formula & symmetry & system & functional & remark & result & observed \\
\hline
TiNiAl2 (0 0 1) & Cmcm, No. 63 & 12.5 Å film & HSE06 & - & density of states within about 0.2 eV of the Fermi energy 0.387 states/eV per atom & - \\
ScGaN2 & R-3m & (10-10) surface, 5.4 Å film & LAK & doubtful: it includes the strain energy of another functional's geometry & E_surf 1.5 J/m2 & - \\
Hf2ZrTiO8 & Pm, No. 6 & N-for-O substitution (N_{O}) (site 7 of 8), 12.5% N & PBEsol & - & net spin magnetic moment per cell 1 μB; largest atomic spin magnetic moment 0.348 μB & - \\
SrPbHf2O6 & Amm2, No. 38 & - & Hartree-Fock & - & calculated largest energy gap near the Fermi level 11.38 eV; calculated HOMO-LUMO gap 11.38 eV & - \\
Sr3Sn5 & Cmcm & - & SevenNet-0 (machine-learned potential) & - & mean atomic volume 32 A^3/atom & volume = 30.90 Å³/atom (diffraction) \\
Mg4FePt5Pd4 & C2/m, No. 12 & close pair & HISS & doubtful: it includes the strain energy of another functional's geometry & defect pairing energy (negative when pairing is favourable) 0.355 eV & - \\
Zr2Ta4C5Si & Pm, No. 6 & neutral C vacancy defect (v_{C}) (site 1 of 5), 24-atom cell & optB88-vdW & - & density of states within about 0.4 eV of the Fermi energy 0.385 states/eV per atom & - \\
NbFe3Ga2 & P-3m1, No. 164 & - & PBEsol & - & calculated bandgap energy 0.0 eV & - \\
K3H2F (1 0 0) & Immm, No. 71 & 5.8 Å film & LDA & - & VBM depth below vacuum 3.2 eV & - \\
WCo2Pt (1 0 0) & I-4m2, No. 119 & 9.1 Å film & LDA & - & calculated bandgap energy 0.0 eV & - \\
Na2B2Se7 & P-1, No. 2 & neutral Se vacancy defect (v_{Se}) (site 2 of 4), 44-atom cell, from the pure elements & LDA & doubtful: it includes the strain energy of another functional's geometry & formation energy E_f 0.8 eV & - \\
HfZrSn (10-10) & P-62m, No. 189 & 6.7 Å film & r2SCAN & - & E_surf 1.9 J/m2 & - \\
Mg2InN & P63/mmc, No. 194 & - & HSE06 & - & density of states within about 0.2 eV of the Fermi energy 0.237 states/eV per atom & - \\
Co2Pt4Ni3 & C2/m & - & MACE-MPA-0 (machine-learned potential) & - & mean atomic volume 13 A^3/atom & - \\
K2TlInO4 & P2/m, No. 10 & neutral Tl vacancy defect (v_{Tl}), 32-atom cell & PBEsol & - & calculated largest energy gap near the Fermi level 1.513 eV; calculated HOMO-LUMO gap 0.000 eV & - \\
MgY6Ru5 & Immm & - & HSE06 & - & calculated bandgap energy 0.0 eV & - \\
CoAsO4 & C2/m, No. 12 & freestanding sheet, 4 layers & rVV10 & - & cleavage energy 0.4 J/m2 & - \\
Ru2Ni3CuAl6 & P4mm, No. 99 & neutral Ru vacancy defect (v_{Ru}) (site 2 of 2), 48-atom cell & HSE06 & - & density of states within about 0.4 eV of the Fermi energy 0.254 states/eV per atom & - \\
Y2Zn2In & P4/mbm, No. 127 & La-for-Y substitution (La_{Y}), 1 in 12 & r2SCAN & - & substitutional energy 0.4 eV & - \\
SrMg2O3 (1 0 0) & Immm, No. 71 & 10.0 Å film & HISS+SOC & - & calculated bandgap energy 4.2 eV & - \\
CsAgCl3 & I4/mmm, No. 139 & neutral C interstitial (C_{i}), 40-atom cell & r2SCAN & - & maximum host-atom displacement 1.032 Å & - \\
Ti2RuNiGe2 & Pmn21 & (110) surface, 9.7 Å film & PBEsol & - & vacuum work function 4.3 eV & - \\
SnGe2Si7 & Imm2 & neutral Si-on-Sn antisite, 50-atom cell & r2SCAN & - & avg. 1NN radial relaxation around the defect (+ outward, − inward) -0.176 Å; maximum host-atom displacement 0.177 Å & - \\
Mo4GaGeC2 (11-20) & P-6m2, No. 187 & 7.7 Å film & r2SCAN+SOC & - & vacuum work function 4.3 eV & - \\